Simulation summary

GeAsTe in Pnna by r2SCAN meta-GGA -> net spin moment 0.0 Bohr magnetons per atom
Cs2Pt3Se4 in Fmmm by r2SCAN+rVV10 -> phononic thermal conductivity κph parallel to the crystallographic a axis at 300 K from the BTE at the r2SCAN level 2.89 W m⁻¹ K⁻¹, κL along b at 300 K (r2SCAN, phonon BTE) 2.62 W m⁻¹ K⁻¹, c-axis phonon thermal conductivity κph at T = 300 K (Boltzmann transport equation, r²SCAN meta-GGA) 0.48 W m⁻¹ K⁻¹, phonon mean free path at which the normalized cumulative κL reaches 0.5 (BTE with r2SCAN, T = 300 K) 16.7 nm, direction-averaged phonon thermal conductivity of the isotopically pure crystal at 300 K from the Boltzmann transport equation with r2SCAN 2.03 W m⁻¹ K⁻¹, relative weight of four-phonon processes in the scattering of heat-conducting phonons at 300 K (r2SCAN Boltzmann transport) 15.3 %
Fe7Ga4Al20 intermetallic in Pm-3 by DFT (PBEsol) -> ρ 4.65 g cm⁻³, energy relative to competing phases 11 meV/atom
As2TeO8 in P2_1/c by HSE06 hybrid DFT -> ΔHf -0.9 eV/atom
HfPt2Be8 intermetallic in R3m by DFT (PBEsol) -> V/N 11 Å³ per atom
SiO3 in C2/c by r2SCAN meta-GGA -> G 28 GPa, Young's modulus E 71 GPa
MgMo2(OH)Te4Cl in P3m1 by HSE06+D3 -> net spin moment 0.0 Bohr magnetons per atom
Cd5Mg3SbN in P4mm, wavelength: 800, thickness: 10 by r2SCAN, for the best-conducting or the mean polarisation -> energy of the lowest-lying plasmon mode for the most conducting or the mean polarization 11.59 eV
manganese aluminum nitride (Mn3Al5N8) in P3m1, (01-12) surface plane by r2SCAN meta-GGA -> surface energy per unit area 2.0 J/m^2
Hg2SnP2Se in I-4m2 by r2SCAN meta-GGA -> ρ 6.84 g cm⁻³, energy relative to competing phases 80 meV/atom, crystal binding energy relative to isolated atoms 2.33 eV/atom, N(EF) 0.01 per eV per atom
3R-RhCuO2 by DFT (PBEsol) -> V/N 12 Å³ per atom; vs experiment: volume 11.71 Å³/atom (diffraction)
Ni2K5O4F in P4/nmm by r2SCAN+U -> calculated band gap 2.6 eV
copper scandium nitride (CuSc6N4) in I4/mmm, (001) surface plane by r2SCAN meta-GGA -> surface energy per unit area 1.3 J/m^2
Zn2GaAl3 in Cmcm by r2SCAN, for the best-conducting or the mean polarisation -> energy of the lowest-lying plasmon mode for the most conducting or the mean polarization 14.82 eV
2H-LiTaS2 in P63/mmc by r2SCAN meta-GGA -> ΔHf -1.4 eV/atom
InKSiTe4 in I222 by r2SCAN meta-GGA -> ρ 4.28 g cm⁻³, energy relative to competing phases -8 meV/atom, crystal binding energy relative to isolated atoms 2.99 eV/atom
ferric niobate (FeNbO4) in P2_12_12, (101) surface plane by r2SCAN+U -> surface energy per unit area 0.9 J/m^2
Ti4TaN5 in I4/m by r2SCAN meta-GGA -> V/N 10 Å³ per atom
ordered Au3Sn3.5Si1.5P6 in C2 by HSE06 hybrid DFT -> calculated lowest direct bandgap 0.53 eV
platinum tin sulfide (PtSnS4) in P-3m1, temperature: 300 by r2SCAN+rVV10 -> c-axis phonon thermal conductivity κph at T = 300 K (Boltzmann transport equation, r²SCAN meta-GGA) 1.38 W m⁻¹ K⁻¹
NbTiBaTlO6 in R3m by HSE06 hybrid DFT -> net spin moment 0.0 Bohr magnetons per atom
ordered Hf0.25Ti0.75O2 in P-4m2 by r2SCAN+U -> V/N 12 Å³ per atom
Ca2MgPd3 intermetallic in R-3m by r2SCAN meta-GGA -> ρ 5.98 g cm⁻³, energy relative to competing phases -1 meV/atom, crystal binding energy relative to isolated atoms 3.72 eV/atom, N(EF) 0.32 per eV per atom
Na2TiSe3 in C2/m by r2SCAN+rVV10 -> G 27 GPa, Young's modulus E 67 GPa